Calculated properties

Zr7Mn2Te2 (Imm2) was studied in DFT-r2SCAN, where its atomic volume equals 21.9 Å^3/atom.

Experimentally, GdMg (Pm-3m) has a volume of 27.96 Å³/atom (diffraction). Within DFT-PBE, B2 GdMg (Pm-3m) is found to have an atomic volume of 28.2 Å^3/atom.

SrFeSi2O6 (I4/m) was studied in r²SCAN+U, where its atomic volume equals 13.7 Å^3/atom.

Within r²SCAN+rVV10, cubic RuRbBr$_{3}$ (Pm$\bar{3}$m, No. 221) is found to have an atomic volume of 28.0 Å^3/atom.

tetragonal Be$_{4}$URbP$_{4}$ (P4/mmm, No. 123) was studied in DFT-r2SCAN, where its atomic volume equals 17.0 Å^3/atom.

orthorhombic CrRbH$_{2}$O (Cmcm, No. 63) was studied in DFT-r2SCAN, where its atomic volume equals 15.0 Å^3/atom.

Within r²SCAN+U, monoclinic Mn$_{2}$Rb$_{2}$HF$_{5}$ (Cm, No. 8) is found to have an atomic volume of 15.0 Å^3/atom.

Within DFT-r2SCAN, CaCu2Ge2 (I4/mmm) is found to have an atomic volume of 17.2 Å^3/atom.